Calculated properties

When the Ag6La2Ca(10-10) surface (P6/mmm, #191) (14.3 Å thick film) is calculated with HSE06 hybrid DFT (remark: doubtful: it includes the strain energy of another functional's geometry), the surface energy γ is 0.89 J m⁻².
We ran vdW-DF2 on TaO2 (P21/c) (remark: doubtful: the gap is so narrow that the bands may be crossed or inverted) and found that its computed Eg is 0.08 eV. In the lab, TaO2 (P42/mnm) shows a band gap of 0.3 eV (film, spectroscopic ellipsometry).
When an atomically thin sheet of SbGaSe2Te (Pm, #6) (layer count 2) is calculated with rev-vdW-DF2 (remark: doubtful), the CBM depth below vacuum is 5.41 eV.
We ran HSE06 hybrid DFT on the Zn5S2Te3(100) surface (I-4m2, #119) (4.1 Å thick film) and found that its surface energy γ is 0.23 J m⁻².
We ran TASK on AlPt5 (P-62m, #189) and found that its DOS within ~0.2 eV of EF is 0.823 states/eV per atom.
When the InAuHf(11-20) surface (P-6m2, #187) (7.0 Å thick film) is calculated with HSE06 hybrid DFT, the computed Eg is 0.00 eV.
When the Sn2GeSi(110) surface (I-42d, #122) (film thickness: 8.6 Å, termination: H) is calculated with r2SCAN meta-GGA, the CBM depth below vacuum is 3.45 eV.
We ran GAM on neutral antisite phosphorus on the arsenic sublattice in InB3P2As2 (Amm2, #38) (72 atoms per supercell, pure elements as reference) (remark: doubtful: it includes the strain energy of another functional's geometry) and found that its energy of formation is -0.57 eV.
When a neutral vacancy on the palladium sublattice (site 2 of 4) in Pd3Sr2AsP2 (Immm, #71) (32 atoms per supercell, pure elements as reference) is calculated with PET-MAD-S 1.6 (machine-learned potential), the energy of formation is 1.16 eV.
We ran DFT (PBEsol) on the Cu2Nb(10-11) surface (P6/mmm, #191) (10.5 Å thick film) and found that its work function is 4.45 eV.
We ran r2SCAN+rVV10 on InNbTi2 (Fm-3m, #225) and found that its DOS within ~0.2 eV of EF is 0.834 states/eV per atom and its Fermi velocity averaged over the Fermi surface is 3.805 10⁵ m/s.
We ran DFT (PBEsol) on In3TlCu4Te8 (C2, #5) and found that its mixing enthalpy with respect to I-42d CuInTe2 and I-42d CuTlTe2 is 0.617 meV per atom.
We ran HSE06+D3(BJ) on Hf3S2SeTe3 (P31m) and found that its computed Eg is 0.32 eV.
When germanium on the aluminum site (12-fold site) in Al3CoMn2 (P4/mmm, #123) (1 in every 12 substituted) is calculated with DFT (PBEsol), the substitution energy E_sub is 0.26 eV.
We ran PET-MAD-S 1.6 (machine-learned potential) on antimony on the germanium site (4-fold site) in PtCa2Ge2 (C2/m, #12) (1 in every 12 substituted) and found that its substitution energy E_sub is -0.33 eV.
When La4Co2SiGe3 (Cm) is calculated with r2SCAN meta-GGA, the E_f is -0.68 eV atom⁻¹.
When SnPdPt6 (P4/mmm, #123) is calculated with MS-B86bl, the DOS within ~0.4 eV of EF is 0.989 states/eV per atom.
When Ag3Mg4 (I4/mmm, #139) is calculated with MS-PBEl (remark: doubtful: it includes the strain energy of another functional's geometry), the E_f is -0.26 eV atom⁻¹.
When Re2Mo2S5Te3 (Pm, #6) is calculated with HSE06+D3(BJ), the DOS within ~0.4 eV of EF is 0.296 states/eV per atom.
We ran HSE06 hybrid DFT on the InTl4I5(010) surface (Immm, #71) (3.4 Å thick film) and found that its surface energy γ is 0.10 J m⁻².
We ran DFT (PBEsol) on the ilmenite-type SnZnO3(10-11) surface (13.1 Å thick film) and found that its computed Eg is 1.27 eV. As measured, bulk SnZnO3 (R-3) has an optical gap of 3.7 eV (at an unstated temperature, by optical absorption).
When SnGa2Ti5 (Fmmm, #69) is calculated with DFT-LDA, the DOS within ~0.4 eV of EF is 1.256 states/eV per atom.
We ran vdW-DF3-opt2 on the HgNaRb2F6(100) surface (I4/m, #87) (9.2 Å thick film) and found that its DOS within ~0.2 eV of EF is 0.935 states/eV per atom.
When Sn substituting for Si (site 2 of 2) in B3Si (Imma) (1 in 8) is calculated with B3PW91, the computed widest band gap in the vicinity of the Fermi level is 1.988 eV and the computed ε(lowest unoccupied) − ε(highest occupied) is 1.988 eV. Experimentally, undoped B3Si (Imma) has a band gap of 2.0 eV (diffuse reflectance).
When chlorine on the tellurium site (site 2 of 2) in MoTa2Se4Te2 (P3m1, #156) (1 in every 8 substituted) is calculated with HSE06 hybrid DFT (remark: doubtful: it includes the strain energy of another functional's geometry), the substitution energy E_sub is -0.36 eV.
When the Ru5NbSi4(110) surface (P4/mmm, #123) (8.2 Å thick film) is calculated with TASK, the DOS within ~0.2 eV of EF is 0.395 states/eV per atom.
When the VSr2N3(001) surface (C2/c, #15) (6.1 Å thick film) is calculated with HSE06 hybrid DFT, the mean distance to the closest neighbouring atom is 2.011 Å, the distance between the top and bottom atomic planes of the slab is 4.741 Å and the minimum nearest-neighbour distance is 1.693 Å.
When a neutral vacancy on the cobalt sublattice (site 1 of 3) in Co5Ge (Cmmm, #65) (Co-rich environment, 36 atoms per supercell) is calculated with DFT (PBEsol), the energy of formation is 0.87 eV.
We ran HISS on the Zn2SrF6(11-20) surface (P-31m, #162) (8.0 Å thick film) and found that its computed lowest direct bandgap is 7.723 eV.
When trigonal NbLiO3 is calculated with HSEsol, the computed widest band gap in the vicinity of the Fermi level is 5.088 eV and the computed ε(lowest unoccupied) − ε(highest occupied) is 5.088 eV. In experiments on NbLiO3 (R3c), the band gap is 4.2 eV (trigonal, single crystal).
When mercury on the cadmium site in Cd4Pt2Ba (P42/mnm, #136) (1 in every 16 substituted) is calculated with r2SCAN meta-GGA, the DOS within ~0.4 eV of EF is 0.349 states/eV per atom.
We ran TM on TiMoCo3Pt3 (P-4m2) and found that its net magnetization is 0.43 Bohr magnetons per atom.